Simulation summary

| Compound | Symmetry | System | Functional | Remark | Calculated VBM–CBM gap [eV] | measured |
|---|---|---|---|---|---|---|
| Ba2Sb | I4/mmm | (100) surface, 10.6 Å film | PBE | - | 0.0 | - |
| wurtzite MgTe | P63mc | (10-10) surface, 8.0 Å film | PW91 | - | 2.5 | bulk MgTe (β, wurtzite, P63mc): band gap = 3.49 eV (direct) |
| zirconium monosilicide | - | film with its surfaces parallel to the (010) planes, about 10 Å thick, with Pt for the outermost Zr | HSE06 | - | 0.0 | - |
| Al5LiO8 | Pmna, #53 | - | mBJ | - | 6.9 | - |
| boron thiophosphate | I-4, #82 | - | r²SCAN | - | 2.6 | BPS4 (alloy, Ibam): band gap = 3.3 eV (UV-vis-NIR spectroscopy) |
| spinel Rh2MgO4 | Fd-3m, #227 | - | HSE06@PBE | - | 2.9 | - |
| protactinium diantimonide | - | film with its surfaces parallel to the (100) planes, about 9 Å thick | HSEsol | - | 0.3 | - |
| tin dioxide(0001) surface | P3221, #154 | 6.3 Å film | PBEsol | - | 1.5 | SnO2 (P42/mnm): band gap = 3.7 eV (n-type) |
| Ag2AlGaAs2I2 | C2 | (100) surface, 15.3 Å film | PBEsol+D3 | - | 0.6 | - |
| InAs | - | (110) film, about 13 Å thick, with Sb for the outermost As | LDA | - | 0.2 | - |
| GeSi5(1 0 0) surface | Imm2, #44 | 7.8 Å film, hydrogen-capped | HSE06 | doubtful: the k-mesh, or the interpolation on it, may be too coarse | 1.9 | - |
| InPt2As(1 0 0) surface | Pmn21, #31 | 3.7 Å film | r2SCAN+rVV10 | - | 0.0 | - |